In2TlAl2Sb5 [Imm2], at 1.5 GPa / GGA-PBEsol / mean atomic volume 31.7 Å3/atom
Zr3STe5 [P3m1] / vdW-DF3-opt2 / mean atomic volume 28.7 Å3/atom
MgIn2HfO6 [R3], -3% uniaxial strain along [11-20] / HSE / mean atomic volume 12.0 Å3/atom
Al8Cu3Ir [P422] / GGA-PBEsol / mean atomic volume 14.8 Å3/atom
InS [R3m], -2.4% biaxial strain in the (0001) plane / r²SCAN+D3(BJ) / mean atomic volume 25.6 Å3/atom; vs expt.: unstrained InS (Pnnm): volume = 23.29 Å³/atom (diffraction)
Nb2Pt [I4/mcm] / r²SCAN+rVV10 / mean atomic volume 17.6 Å3/atom
A15 V3Si [Pm-3n], -3% uniaxial strain along [110] / PET-MAD-S 1.6 (machine-learned potential) / mean atomic volume 12.7 Å3/atom; vs expt.: unstrained V3Si (Pm-3n): volume = 13.24 Å³/atom (diffraction)
ZrMoSe3Te [P3m1], at 2 GPa / BEEF-vdW / mean atomic volume 23.6 Å3/atom
BrF3 [Cmc2_1] / HSE06+D3(BJ) / mean atomic volume 16.8 Å3/atom; vs expt.: volume = 16.07 Å³/atom (diffraction)
Sn2SSe [I41/amd], at 2 GPa / PET-MAD-S 1.6 (machine-learned potential) / mean atomic volume 25.2 Å3/atom
ordered Sn0.5Ge0.5 [F-43m], at 1.5 GPa / PET-OMAD-S (machine-learned potential) / mean atomic volume 27.7 Å3/atom
ordered AlP0.8As0.2 [I-4m2], at 3 GPa / revTPSS / mean atomic volume 20.4 Å3/atom